Calculated properties

1. B₄P₂AsSb (No. 25), uniaxial strain ε = +2% along [001]: r2SCAN cell length a 3.356 angstrom, b 6.721 angstrom, unit cell dimension c 4.889 angstrom, D_calc 4.545 g/cm3, average nearest-neighbour interatomic distance 2.038 angstrom, smallest first-neighbour distance of phosphorus 1.996 angstrom
2. Pt₃SeS₅ (No. 156), +3% (0001) biaxial strain: LDA calculated bandgap energy 0.00 eV
3. BaSr₂Ge₃O₉ (No. 123), (110) biaxial strain, ε_∥ = +4.5%, ε_⊥ = 0: r2SCAN DOS within ~0.4 eV of E_F 0.206 states/eV per atom, energy relative to the unstrained structure 55.96 meV/atom, avg. in-plane stress (+ = tension) 16.05 GPa
4. GeSiCSn (No. 156), -3% (0001) biaxial strain: PBEsol calculated bandgap energy 0.00 eV
5. HfSSe, 2D form: WC+SOC reciprocal of the direction-averaged inverse hole effective mass 0.172 m_e
6. Na4Br3Cl (Pm-3m), at 1.5 GPa: BLYP volume 26.0 Å³/atom
7. HfTiSi₂O₈ (No. 71): PET-OMAD-S (machine-learned potential) (remark: without LO-TO splitting) highest optical phonon frequency at Γ 862 cm^-1
8. NbVO₅ (No. 8), -2.4% (001) biaxial strain: r2SCAN maximum distance from O to its first-shell neighbors 2.163 angstrom, (001) out-of-plane strain 3.380 %
9. In₂Ge₂O₇ (No. 227), under an applied pressure of 6 GPa: HSE06@PBE calculated bandgap energy 3.29 eV; vs lab value: In2Ge2O7 (C2/m) at ambient pressure: band gap = 4.43 eV
10. Y₄AsO₄Cl (No. 10), uniaxial strain ε = -1% along [010]: PBE volume 17.3 Å³/atom
11. 1T-Sc₂CCl₂ (No. 164): rVV10 (remark: without LO-TO splitting) highest optical phonon frequency at Γ 578 cm^-1
12. Cs₃MnF₅ (No. 127): r2SCAN largest atomic spin magnetic moment 4.520 Bohr magnetons
13. CoSe (No. 194), under an applied pressure of 3 GPa: PBE wavenumber of the lowest-lying optical phonon at the Brillouin zone centre (negative if imaginary) 102.0 cm^-1
14. ZnBi₂Te₄, 2D form: revPBE reciprocal of the direction-averaged inverse hole effective mass 0.424 m_e
15. NiPtF6 (R-3): PBE cell length a 5.073 angstrom, unit cell dimension c 13.72 angstrom, D_calc 5.992 g/cm3, average nearest-neighbour interatomic distance 1.979 angstrom; vs lab value: a = 4.93, c = 13.68 Å (diffraction), density = 6.35 g/cm³ (LiSbF6 type, powder)
16. CsMnI3 (P63/mmc), -1.2% biaxial strain in the (0001) plane: PBE largest atomic spin magnetic moment 4.221 Bohr magnetons, energy relative to the unstrained structure 1.090 meV/atom, avg. in-plane stress (+ = tension) -0.299 GPa; vs lab value: unstrained CsMnI3 (P63/mmc): ordered moment = 3.7 μB (powder, for Mn, neutron diffraction)
17. Cs2RbLaCl6 (Fm-3m): r2SCAN+rVV10 (remark: doubtful: it includes the strain energy of another functional's geometry) formation enthalpy -2.48 eV atom⁻¹
18. InTe (No. 194), lattice fixed to that of InSe: PET-OMAD-S+D3(BJ) (machine-learned potential) (remark: without LO-TO splitting) highest optical phonon frequency at Γ 255 cm^-1
19. HfZrNb2O8 (Pmm2), +1% biaxial strain in the (001) plane: PW91 (remark: doubtful: the average over energy may be far from the value at the Fermi level itself, and can even change the other way) DOS within ~0.4 eV of E_F 0.500 states/eV per atom
20. rhombohedral Sb (R-3m): PBE+D3(BJ) (remark: doubtful) DOS within ~0.4 eV of E_F 0.183 states/eV per atom
21. Sc2AlN3 (P-3m1): AM05 volume 10.2 Å³/atom
22. α-CsCl: GW (G₀W₀@PBE) calculated lowest direct band-gap energy E_dir 7.905 eV; vs lab value: band gap = 8.3 eV
23. Mg₂Cd₂ZnHgTe₆ (No. 5), +1% (100) biaxial strain: PBE+D3(BJ) electron effective mass 0.07 m_e
24. LuNiIn₂Al₂ (No. 63): PBE volume 19.6 Å³/atom
25. Ba₅ZrV₄O₁₅ (No. 1): PBE+U largest atomic spin magnetic moment 1.020 Bohr magnetons
26. GeSi3 (R3): PET-OMat-S (machine-learned potential) volume 21.1 Å³/atom
27. TaSbSe5 (Cmmm), at 20 GPa: HSE06 calculated bandgap energy 0.00 eV
28. Sn₃SiO₈ (No. 148): vdW-DF-cx reciprocal of the direction-averaged inverse hole effective mass 2.146 m_e
29. hcp Re (No. 194): r2SCAN C33 702.4 GPa, C44 163.8 GPa, Hill-averaged Poisson ratio 0.297, longitudinal wave velocity of the polycrystalline aggregate 5.485 km s⁻¹, speed of sound (shear waves, polycrystal) 2.945 km s⁻¹, elastic Debye temperature θ_D 399.6 K; vs lab value: C33 = 683 GPa (hexagonal, single crystal, 298 K), C44 = 161 GPa (hexagonal, single crystal, 298 K), Poisson's ratio = 0.3, longitudinal speed of sound = 5360 m/s (hcp, 293 K), transverse speed of sound = 2.89 km/s (polycrystal), Debye temperature = 430 K (calorimetric, low-temperature limit)
30. GeSi₅ (No. 51), under an applied pressure of 4.5 GPa: Tersoff (force field) (remark: without LO-TO splitting) highest optical phonon frequency at Γ 563 cm^-1
31. ZrS₂ (No. 14): PET-MAD-S 1.6 (machine-learned potential) formation enthalpy -1.77 eV atom⁻¹; vs lab value: ZrS2 (hexagonal, P-3m1): formation enthalpy = -577.4 kJ/mol, or -1.995 eV/atom (298 K)
32. chalcopyrite AgInTe₂: LDA wavenumber of the lowest-lying optical phonon at the Brillouin zone centre (negative if imaginary) 32.04 cm^-1